{"compound": "ordered AlP₀.₈As₀.₂", "space_group": "I4̄", "method": "PBEsol+D3", "calculated width of the largest electronic gap close to E_F [eV]": 1.441, "calculated energy separation between the highest filled and lowest empty states [eV]": 1.441}
{"compound": "ordered Zn₀.₅Cd₀.₅Te", "space_group": "R3m", "method": "PBE0@PBE", "calculated width of the largest electronic gap close to E_F [eV]": 2.002, "calculated energy separation between the highest filled and lowest empty states [eV]": 2.002}
{"compound": "InGaAlP₃", "space_group": "P3m1", "system": "Al(Ga)⁰ defect (site 1 of 2), 36 atoms per supercell", "method": "WC", "calculated width of the largest electronic gap close to E_F [eV]": 0.904, "calculated energy separation between the highest filled and lowest empty states [eV]": 0.904}
{"compound": "Sc₂GaAlO₆", "space_group": "Cm", "method": "r2SCAN+D3(BJ)-ATM", "calculated width of the largest electronic gap close to E_F [eV]": 3.437, "calculated energy separation between the highest filled and lowest empty states [eV]": 3.437}
{"compound": "Sn3SiS8", "system": "neutral S vacancy (site 3 of 3) in a sheet, 24-atom cell", "method": "DFT (PBEsol)", "calculated width of the largest electronic gap close to E_F [eV]": 0.479, "calculated energy separation between the highest filled and lowest empty states [eV]": 0.479}
{"compound": "BP", "space_group": "I4̄m2", "system": "Be(B) defect, biaxial ε_∥ = +1.5% on (001), doping level 1/16", "method": "GFN1-xTB (tight binding)", "calculated width of the largest electronic gap close to E_F [eV]": 1.958, "calculated energy separation between the highest filled and lowest empty states [eV]": 0.000, "observed": "undoped BP (sphalerite): band gap 2.1 eV (298 K, approximate)"}
{"compound": "LuSi2NbO8", "space_group": "I-4m2", "system": "In substituting for Si (site 1 of 2), 1 in 8", "method": "DFT (PBE)", "calculated width of the largest electronic gap close to E_F [eV]": 3.136, "calculated energy separation between the highest filled and lowest empty states [eV]": 0.000}
{"compound": "PtSe₂", "system": "freestanding sheet", "method": "hybrid DFT (HSE06)", "calculated width of the largest electronic gap close to E_F [eV]": 1.960, "calculated energy separation between the highest filled and lowest empty states [eV]": 1.960}
{"compound": "ordered Ge₀.₄Si₀.₆C", "space_group": "R3m", "method": "GFN1-xTB (tight binding)", "calculated width of the largest electronic gap close to E_F [eV]": 0.685, "calculated energy separation between the highest filled and lowest empty states [eV]": 0.685}
{"compound": "MgZnSe2", "space_group": "P3m1", "system": "In substituting for Zn, 1 in 9", "method": "PBE0@PBE", "calculated width of the largest electronic gap close to E_F [eV]": 1.939, "calculated energy separation between the highest filled and lowest empty states [eV]": 0.427, "maximum spin magnetic moment on a single atom [μB]": 0.093}
{"compound": "Mg₃ZnS₂Te₂", "space_group": "Cmm2", "method": "PBE0@PBE", "calculated width of the largest electronic gap close to E_F [eV]": 2.986, "calculated energy separation between the highest filled and lowest empty states [eV]": 2.986}
{"compound": "rutile TiO2", "space_group": "P42/mnm", "system": "N substituting for O, 1 in 16", "method": "DFT (r2SCAN)", "calculated width of the largest electronic gap close to E_F [eV]": 1.251, "calculated energy separation between the highest filled and lowest empty states [eV]": 1.251, "observed": "undoped TiO2 (rutile, P42/mnm): band gap 3.03 eV"}
{"compound": "GeSiO4", "space_group": "Pc", "system": "neutral Si-on-Ge antisite, 24-atom cell", "method": "DFT (PBE)", "calculated width of the largest electronic gap close to E_F [eV]": 4.243, "calculated energy separation between the highest filled and lowest empty states [eV]": 4.243}
{"compound": "ordered Sc₀.₇₅Al₀.₂₅N", "space_group": "I4/mmm", "system": "Sn(Sc) defect (site 2 of 2), 1 out of 12", "method": "WC", "calculated width of the largest electronic gap close to E_F [eV]": 0.559, "calculated energy separation between the highest filled and lowest empty states [eV]": 0.000}
{"compound": "SiO₂", "space_group": "P6₃22", "system": "As(O) defect (site 2 of 2), 1 out of 24", "method": "HSEsol", "calculated width of the largest electronic gap close to E_F [eV]": 2.822, "calculated energy separation between the highest filled and lowest empty states [eV]": 0.000, "net μ_spin per cell [μB]": 1, "maximum spin magnetic moment on a single atom [μB]": 0.321, "observed": "undoped SiO2 (quartz, P3121): band gap 9.0 eV (approximate)"}
{"compound": "CaSO4", "space_group": "Pmn21", "system": "neutral Ca vacancy, 24-atom cell", "method": "PBE+D3(BJ)", "calculated width of the largest electronic gap close to E_F [eV]": 5.978, "calculated energy separation between the highest filled and lowest empty states [eV]": 0.000}
{"compound": "SiC", "space_group": "P3m1", "system": "N(C) defect (site 3 of 5), 1 out of 20", "method": "PBEsol+D3", "calculated width of the largest electronic gap close to E_F [eV]": 1.212, "calculated energy separation between the highest filled and lowest empty states [eV]": 0.000, "observed": "undoped SiC (hexagonal, P63mc): band gap 2.86 eV (single crystal, 300 K, indirect, optical absorption)"}
{"compound": "ordered BeTe₀.₂₅Se₀.₇₅", "space_group": "P4̄3m", "system": "Seᵢ⁰ defect, 32 atoms per supercell", "method": "HSE06@PBE", "calculated width of the largest electronic gap close to E_F [eV]": 2.789, "calculated energy separation between the highest filled and lowest empty states [eV]": 2.789}
{"compound": "Sc2GaAlS6", "space_group": "R3", "system": "neutral S vacancy (site 2 of 2), 30-atom cell", "method": "DFT (r2SCAN)", "calculated width of the largest electronic gap close to E_F [eV]": 1.661, "calculated energy separation between the highest filled and lowest empty states [eV]": 1.661}
{"compound": "Mg₄SnGeSi₂N₈", "space_group": "P1", "system": "V(Mg)⁰ defect (site 2 of 4), 32 atoms per supercell", "method": "HSEsol", "calculated width of the largest electronic gap close to E_F [eV]": 2.406, "calculated energy separation between the highest filled and lowest empty states [eV]": 0.254, "net μ_spin per cell [μB]": 2, "maximum spin magnetic moment on a single atom [μB]": 0.463}
{"compound": "Ba2ZrTiO6", "space_group": "Fm-3m", "method": "hybrid DFT (HSE06)", "calculated width of the largest electronic gap close to E_F [eV]": 3.908, "calculated energy separation between the highest filled and lowest empty states [eV]": 3.908, "observed": "Ba2ZrTiO6 (alloy, Pm-3m): band gap 3.3 eV (diffuse reflectance)"}
{"compound": "TiSiC2", "space_group": "P3m1", "system": "In substituting for Ti (site 3 of 3), 1 in 9", "method": "DFT (r2SCAN)", "calculated width of the largest electronic gap close to E_F [eV]": 1.197, "calculated energy separation between the highest filled and lowest empty states [eV]": 0.000}
{"compound": "InOBr", "space_group": "Pmmn", "system": "S(Br) defect, 25% S doping", "method": "PBE0@PBE", "remark": "doubtful", "calculated width of the largest electronic gap close to E_F [eV]": 2.168}
{"compound": "CdZnSSe", "space_group": "Pmc2₁", "system": "V(Zn)⁰ defect, 32 atoms per supercell", "method": "DFT (PBEsol)", "remark": "doubtful: the moment doesn't fit the electron count, so bands are partly filled on this k-mesh", "calculated width of the largest electronic gap close to E_F [eV]": 1.097, "calculated energy separation between the highest filled and lowest empty states [eV]": 0.000, "observed": "Cd0.5Zn0.5S0.5Se0.5 (wurtzite, P63mc): band gap 2.43 eV (film, 300 K, optical transmission)"}